Computed values

Q: What does mBJ give for Cd₆SeTe₅ (P3m1, #156)?
A: The hole mass (harmonic mean over directions) is 0.382 m_e.

Q: What does LDA give for CdZnSeTe (P3m1, #156)?
A: The volume is 26.8 Å³ per atom.

Task: estimate the optB88-vdW+U result for KCuHgI₄ (P222, #16) (remark: doubtful).
Answer: hole mass (harmonic mean over directions) 1.013 m_e

Q: What does PBE give for LaNi₄Cu (P6̄m2, #187) ([0001] axis strained uniaxially by +1%) (remark: doubtful)?
A: The net moment is 0.10 μB per atom.

Q: What does PBEsol give for Sn2Si3 (Imm2) (-0.5% biaxial strain in the (100) plane)?
A: The calculated band gap is 0.00 eV.

Experiment gives AlAs (F-43m) a density of 3.76 g/cm³ (zincblende, calculated from lattice parameter) and a = 5.661 Å (zincblende, 298 K).
Task: estimate the r²SCAN result for cubic AlAs.
Answer: density 3.700 g/cm³, mean distance to the nearest neighbour 2.458 Å, lattice constant a 5.677 Å and mean distance from the As site to its 4 nearest neighbours 2.458 Å

As measured, unstrained LiF (Fm-3m) has a highest zone-centre phonon of 305.2 cm⁻¹.
Task: estimate the LDA result for LiF (Fm-3m) (+0.8% uniaxial strain along [001]) (remark: without LO-TO splitting).
Answer: top optical phonon 357 cm⁻¹

Q: What does r²SCAN give for cuprostibite (Cu₂Sb) ([110] axis strained uniaxially by -1.5%)?
A: The mean transverse strain is 0.526 %.

Task: estimate the WC result for AuMg₃ (P6̄m2, #187).
Answer: density of states within about 0.2 eV of the Fermi level 0.326 states/eV per atom and mean Fermi velocity 8.999 10⁵ m/s

Task: estimate the PBE result for Ta₂Si₄CGe₅ (P3m1, #156).
Answer: energy of formation 0.45 eV per atom

Task: estimate the PBE result for Cu₂Mn₂AsSb (P2₁/m, #11).
Answer: lattice constant a 6.404 Å, lattice constant b 3.885 Å, lattice constant c 7.728 Å, density 7.491 g/cm³, mean distance to the nearest neighbour 2.556 Å and β of the conventional cell 90.90 °

Task: estimate the HSE06 result for WSe₃ (P4̄2₁m, #113) (-0.8% (001) biaxial strain).
Answer: calculated band gap 0.71 eV

Q: What does LDA give for InGa2AlP4 (Pm) (remark: doubtful)?
A: The mean electron mass is 0.28 electron masses.

Q: What does GFN1-xTB (tight binding) give for InGa2P3 (P3m1) (-3.6% biaxial strain in the (11-20) plane)?
A: The volume is 22.5 Å³ per atom.

In experiments on BiI3 (R-3), the electronic permittivity is 7.1 (in the basal plane), the refractive index is 3.13 (single crystal, at 1000 nm) and the size of the birefringence is 0.22 (single crystal, at 1200 nm, 295 K, uniaxial negative).
Q: What does PBE+D3(BJ) give for rhombohedral BiI₃?
A: The lowest optical phonon at the zone centre (negative if imaginary) is 34.23 cm⁻¹, the mean electronic relative permittivity is 6.812, the long-wavelength refractive index (mean over directions) is 2.610 and the birefringence (extraordinary less ordinary index) is -0.256.

Q: What does MACE-MPA-0 (machine-learned potential) give for MnCoSn2O6 (R3) (-3.6% biaxial strain in the (0001) plane, other dimensions held)?
A: The energy relative to the unstrained cell is 41.34 meV/atom and the mean in-plane stress, positive in tension is -16.20 GPa.